Simulation summary

MoNa2O6Ti (R3, No. 146) (-3% (0001) biaxial strain) was studied in DFT-PBEsol, where its V/N equals 10.8 Å³ per atom.

Within PET-OMat-S (machine-learned potential), Co4HfSi4Zr (Cmmm, No. 65) (+3% (001) biaxial strain) is found to have a V/N of 14.0 Å³ per atom.

Br2NbP2W (P-6m2, No. 187) was studied in rev-vdW-DF2, where its V/N equals 19.3 Å³ per atom.

Ca3Ge8La (P-4m2, No. 115) (-0.5% (100) biaxial strain) was studied in DFT (r2SCAN), where its V/N equals 23.6 Å³ per atom.

Within PET-OMat-S (machine-learned potential), CoNiSi4 (R-3m, No. 166) is found to have a V/N of 13.0 Å³ per atom.

ordered Sn0.75Ge0.25Se2 (P-3m1, No. 164) was studied in PET-MAD-S 1.6+D3(BJ) (machine-learned potential), where its V/N equals 25.3 Å³ per atom.

BiFeO3 (Pm-3m, No. 221) was studied in DFT-PBE, where its V/N equals 11.5 Å³ per atom. Experimentally, BiFeO3 (R3c) has a volume of 12.40 Å³/atom (10 K, diffraction).

ordered V3Si0.5Ge0.5 (P-6m2, No. 187) was studied in PET-OMAD-S (machine-learned potential), where its V/N equals 12.9 Å³ per atom.

Al2LaO6Sc (P4/mmm, No. 123) (pressure: 15 GPa) was studied in PET-OMat-S (machine-learned potential), where its V/N equals 9.7 Å³ per atom.

Within DFT-PBE, MoS8Sn3 (R-3m, No. 166) (-1.2% (0001) biaxial strain) is found to have a V/N of 23.5 Å³ per atom.

Within DFT-PBEsol, GeO8Si2Sn (C2, No. 5) is found to have a V/N of 15.2 Å³ per atom.

BiGaGe2Se5 (P3m1, No. 156) was studied in DFT (LDA), where its V/N equals 22.4 Å³ per atom.

Within DFT (r2SCAN), PdPtGeSi (Pm) (-2.4% uniaxial strain along [001]) is found to have a V/N of 15.5 Å³ per atom.

LiCoOSe (R3m) (at 1.5 GPa) was studied in PET-OMat-S (machine-learned potential), where its V/N equals 12.3 Å³ per atom.

La2NiO6Sc (P4/mmm, No. 123) was studied in MACE-MPA-0 (machine-learned potential), where its V/N equals 12.5 Å³ per atom.

Al3B2GaSb6 (P31m, No. 157) was studied in revTPSS, where its V/N equals 25.2 Å³ per atom.

TiNbRu2 (P4/mmm) (+1% biaxial strain in the (001) plane) was studied in DFT-PBE, where its V/N equals 15.5 Å³ per atom.

Within DFT (r2SCAN), Ag3Ir3Mo2W4 (Pm, No. 6) (-1% (001) biaxial strain) is found to have a V/N of 15.3 Å³ per atom.

Within DFT-PBE, O4SiTi (Imm2, No. 44) (pressure: 7.5 GPa) is found to have a V/N of 16.6 Å³ per atom.

Within MACE-MPA-0 (machine-learned potential), ordered Ge0.25Si0.75O2 (Immm, No. 71) (pressure: 8 GPa) is found to have a V/N of 8.2 Å³ per atom.

Within MACE-MPA-0 (machine-learned potential), Al3Co2FeNi2 (I4mm, No. 107) (-0.8% strain applied along the [100] axis) is found to have a V/N of 11.8 Å³ per atom.

FeNiPdPt (Pmmm, No. 47) (-3.6% (010) biaxial strain) was studied in DFT-PBE, where its V/N equals 13.2 Å³ per atom.

CdHgSTe (R3m, No. 160) (pressure: 1 GPa) was studied in CHGNet 0.3.0 (machine-learned potential), where its V/N equals 30.2 Å³ per atom.

CoGe2RuV2 (Pmn2_1, No. 31) was studied in DFT-PBEsol, where its V/N equals 13.3 Å³ per atom.

CrSb (F-43m) (at 10 GPa) was studied in DFT-PBEsol, where its V/N equals 24.0 Å³ per atom. Measurements on CrSb (P63/mmc) at ambient pressure find a volume of 19.88 Å³/atom (diffraction).

Within MACE-MPA-0 (machine-learned potential), BiNaO2 (C2/c, No. 15) (+1.5% strain applied along the [001] axis) is found to have a V/N of 16.0 Å³ per atom. As measured, unstrained BiNaO2 (C2/c) has a volume of 15.60 Å³/atom (diffraction).

ordered Mo0.5W0.5 (Cmm2, No. 35) was studied in DFT-PBEsol, where its V/N equals 15.5 Å³ per atom.

Within DFT-PBEsol, NaCl-type CeO is found to have a V/N of 14.8 Å³ per atom.

Within DFT-PBEsol, LaFeSi (P4/nmm) (-0.5% uniaxial strain along [110]) is found to have a V/N of 19.1 Å³ per atom.

Zn2SSe (R3m) (at 1 GPa) was studied in Stillinger-Weber (force field), where its V/N equals 21.2 Å³ per atom.

Within DFT (r2SCAN), ordered InP0.5Sb0.5 (P-4m2, No. 115) is found to have a V/N of 30.2 Å³ per atom.

WMoN2 (Pmm2) was studied in PET-OMat-S (machine-learned potential), where its V/N equals 10.3 Å³ per atom.